compound, symmetry, case, experiment, theory, result
Au5W, Cmmm, -, -, r²SCAN+rVV10, mean atomic volume 17.0 A^3/atom
Ba4CaTe5, R-3m, -, -, hybrid DFT (HSE06), theoretical electronic band gap 2.23 eV
Zr2Lu3N4, P-3m1, -, -, OFR2, ΔH_f -1.80 eV atom⁻¹
BiGaO4, Cmmm, -, -, DFT (r2SCAN), mean atomic volume 11.8 A^3/atom
Ni2SrSi, R-3m, -, -, DFT (LDA), mean atomic volume 17.4 A^3/atom
wurtzite carborundum, -, +2.4% (11-20) biaxial strain, -, r²SCAN-L, "E_strained − E_unstrained 19.64 meV/atom; average in-plane normal stress (+ tensile, − compressive) 12.51 GPa"
SnSc4Se7, P-3m1, -, -, vdW-DF2, lowest Γ-point phonon frequency excluding acoustic modes (imaginary reported as negative) 10.86 cm-1
Ga5Sc4Si3, Cm, -, -, DFT (r2SCAN), mean atomic volume 17.7 A^3/atom
PdIrBaO6, P312, -2.4% (0001) biaxial strain, -, MACE-MPA-0 (machine-learned potential), lowest Γ-point phonon frequency excluding acoustic modes (imaginary reported as negative) 82.94 cm-1
TiSi3C4, P3m1, -, -, MS-B86bl, harmonic average of the effective mass of holes over crystal directions 0.707 m₀
ordered Ga0.5Al0.5Te, P-6m2, -, -, r²SCAN+D3(BJ), lowest Γ-point phonon frequency excluding acoustic modes (imaginary reported as negative) 17.29 cm-1
TiGe2C3, P63mc, -, -, DFT-PBEsol, harmonic average of the effective mass of holes over crystal directions 0.566 m₀; Hill-averaged shear modulus G_H 87.87 GPa; Young's modulus (Voigt–Reuss–Hill average) 225.9 GPa; elastic stiffness coefficient c11 343.8 GPa; elastic stiffness coefficient c12 103.7 GPa
Ca2MgSbBi, Cmc21, -, -, DFT (r2SCAN), unit cell dimension a 4.689 Å; b 17.62 Å; cell length c 7.412 Å; density 4.719 g cm⁻³; average nearest-neighbor distance 3.009 Å
SrAg4Sb2, R-3m, at the lattice parameters of Ag4SrAs2, -, hybrid DFT (HSE06), density of states within about 0.2 eV of the Fermi energy 0.133 states/eV per atom
Cu2AgI4, P-42m, -2.4% (001) biaxial strain, -, PET-MAD-S 1.6 (machine-learned potential), "E_strained − E_unstrained 2.363 meV/atom; average in-plane normal stress (+ tensile, − compressive) -0.485 GPa"
ordered Mg0.6Cd0.4Se, I-4m2, at the lattice parameters of Mg3Hg2Se5, -, hybrid DFT (HSE06), lowest Γ-point phonon frequency excluding acoustic modes (imaginary reported as negative) 41.69 cm-1
molybdenum(IV) selenide, P42/mnm, -, -, DFT-PBEsol, mean atomic volume 20.8 A^3/atom
Al3CuIrAg, P2/m, -, -, DFT (r2SCAN), mean atomic volume 17.0 A^3/atom
AuIn2Ga, R3m, -, -, AM05, ΔH_f -0.07 eV atom⁻¹
Mo3Ir, Pm-3n, at 7.5 GPa, -, hybrid DFT (HSE06), lowest Γ-point phonon frequency excluding acoustic modes (imaginary reported as negative) 84.50 cm-1
h-boron nitride, -, uniaxial strain ε = +0.75% along [1-100], "unstrained BN (hexagonal B12, P63/mmc): a = 2.52, c = 6.7 Å; unstrained BN (layered, graphite-like, P63/mmc): density = 2.25 g/cm³", r²SCAN+rVV10, unit cell dimension a 2.514 Å; density 2.319 g cm⁻³; average nearest-neighbor distance 1.446 Å; min. B–1NN distance 1.446 Å; largest B–ligand distance in the first coordination shell 1.452 Å; avg. transverse strain ε_T -0.086 %
IrNb3, Pm-3n, +0.5% (001) biaxial strain, unstrained IrNb3 (Pm-3n): volume = 16.89 Å³/atom (diffraction), DFT (r2SCAN), mean atomic volume 17.2 A^3/atom
ZrTiHf2N4, P2/m, -, -, DFT (r2SCAN), ρ(300 K) 23.1 μΩ cm
AlB2-type scandium diboride, P6/mmm, +0.8% (0001) biaxial strain, -, TM, "density of states within about 0.2 eV of the Fermi energy 0.299 states/eV per atom; Fermi velocity averaged over the Fermi surface 6.156 10⁵ m/s; E_strained − E_unstrained 2.007 meV/atom; average in-plane normal stress (+ tensile, − compressive) 4.378 GPa"